crystal & symmetry & case & functional & remark & net moment [μB per atom] & observed \\
\hline
WReS₃Te & P3m1, no. 156 & - & LAK & - & 0.15 & - \\
B2 PdMn & Pm-3m & - & PBE & not the ground state & 2.22 & - \\
Fe₄Se₃Te & Pmm2, no. 25 & (001)-plane biaxial strain: -1% & PBEsol & doubtful & 0.81 & - \\
Ni₂H & R3̄m, no. 166 & +1% [0001] uniaxial strain, lateral dimensions fixed & LDA & - & 0.12 & - \\
MnAlF5 & Cmcm & spins alternating (001) planes & PBEsol & - & 0.00 & - \\
Sr₃FeSi₅O₁₄ & P1, no. 1 & - & PBE+U & - & 0.17 & - \\
SrRuO3 & I4/mcm & +2.4% uniaxial strain along [100], other dimensions held & r2SCAN & - & 0.41 & unstrained SrRuO3 (Pnma): saturation moment per atom = 0.32 μB \\
iron(II) selenide (FeSe) & P6₃/mmc, no. 194 & - & LDA & - & 0.96 & - \\
Mn₂PdZn & P4/mmm, no. 123 & (001)-plane biaxial strain: +2.4% & AM05 & not the ground state & 1.95 & - \\
CdMnTe₂ & P3m1, no. 156 & - & r2SCAN & not the ground state & 1.25 & - \\
CrWN₂ & Imm2, no. 44 & - & PBEsol & - & 0.33 & - \\
Ru₂Co & Fmmm, no. 69 & - & PBEsol & - & 0.89 & - \\
La₂Co₂O₃Se₂ & I4/mmm, no. 139 & ferromagnetic order & PBEsol & - & 0.62 & - \\
NiAgCuIn & Pmmm, no. 47 & cell parameters taken from PtAgCuIn & LAK & - & 0.04 & - \\
TaVSe₅ & I4mm, no. 107 & - & r2SCAN & - & 0.13 & - \\
Hf2TiMoO8 & P2/m & - & PBE & - & 0.17 & - \\
ZrMoTi₂O₈ & C222, no. 21 & - & HSE06 & - & 0.17 & - \\
K2Fe2V4O13 & C2/m & - & r2SCAN & - & 0.00 & - \\
PtNi₅ & Cmmm, no. 65 & - & PBE & - & 0.60 & - \\
MnCoTi2O6 & R3 & - & r2SCAN & not the ground state & 0.60 & - \\
AlCoPtNi & Pmmm, no. 47 & uniaxial strain ∥ [001]: -1% & PBE & - & 0.44 & - \\
Rb₂FeGe₂O₆ & C222₁, no. 20 & - & r2SCAN & - & 0.36 & - \\
InSbNi2O6 & R3 & -3% biaxial strain in the (0001) plane & mBJ & - & 0.00 & - \\
MnFeAs & P4/nmm, no. 129 & uniaxial strain ∥ [110]: +1.5% & LAK & - & 0.00 & - \\
Mn₃AgO₄ & R3̄c, no. 167 & - & r2SCAN & - & 0.00 & - \\
Mn2Ru3Si3 & Pbam & - & PBE & - & 0.58 & - \\
Fe₂NiB & I4̄, no. 82 & (001)-plane biaxial strain: +1% & PBEsol & - & 0.99 & - \\
CrFe₂ & Fmmm, no. 69 & - & rSCAN & not the ground state; doubtful & 1.44 & - \\
Ni₂GeO₄F₂ & Pnma, no. 62 & - & r2SCAN & - & 0.22 & - \\
L12 FePt₃ & - & - & LDA & not the ground state & 1.04 & FePt3 (disordered fcc, Fm-3m): saturation moment per atom = 1 μB (disordered by cold working, low temperature) \\
Fe₃Co₃Ni₄ & P4mm, no. 99 & uniaxial strain ∥ [001]: -1% & PBE & - & 1.55 & unstrained Fe3Co3Ni4 (alloy, Fm-3m): saturation moment per atom = 1.459 μB (saturation magnetisation from 60-300 K extrapolated to 0 K) \\
Ba₂Mn₂Bi₂O & P6₃/mmc, no. 194 & - & PBE & not the ground state & 1.38 & - \\